Simulation summary

CoGa₂ (space group No. 123), under biaxial strain of +2% in the (110) plane, other dimensions fixed; DFT (PBEsol); electron-phonon coupling constant λ 0.367; electron MFP at 300 K 10.13 nm
WMoRu₅Ag (space group No. 38); r2SCAN meta-GGA; electron-phonon coupling constant λ 0.424; electron MFP at 300 K 5.216 nm
MgYAg2 (space group Fm-3m); r2SCAN meta-GGA; electron-phonon coupling constant λ 0.570; electron MFP at 300 K 4.847 nm
orthorhombic osmium diboride, at p = 3 GPa; DFT (PBEsol); electron-phonon coupling constant λ 0.462; electron MFP at 300 K 6.829 nm; vs expt.: OsB2 (Pmmn) at ambient pressure: electron–phonon coupling constant 0.5 (by McMillan's formula, inverted McMillan formula)
MgTi₂Ir (space group No. 225); r2SCAN meta-GGA; electron-phonon coupling constant λ 0.687; electron MFP at 300 K 1.679 nm
TiVB4 (space group P6/mmm), 1 + 1 superlattice; DFT (PBEsol); electron-phonon coupling constant λ 0.277; electron MFP at 300 K 13.12 nm
Mo₆CuAl (space group No. 200); r2SCAN meta-GGA; electron-phonon coupling constant λ 0.727; electron MFP at 300 K 2.946 nm
TaMoIr₂ (space group No. 65); r2SCAN meta-GGA; electron-phonon coupling constant λ 0.622; electron MFP at 300 K 6.838 nm
NiAgTe (space group No. 216); r2SCAN meta-GGA; electron-phonon coupling constant λ 0.449; electron MFP at 300 K 5.526 nm
PdAg₃N (space group No. 221); r2SCAN meta-GGA (remark: doubtful); electron-phonon coupling constant λ 0.058; electron MFP at 300 K 35.45 nm
ZrRh₂Zn (space group No. 225), at the lattice parameters of TiRh₂Zn; DFT (PBEsol); electron-phonon coupling constant λ 0.106; electron MFP at 300 K 27.52 nm
PtRu₃ (space group No. 221); DFT (PBEsol); electron-phonon coupling constant λ 0.568; electron MFP at 300 K 5.536 nm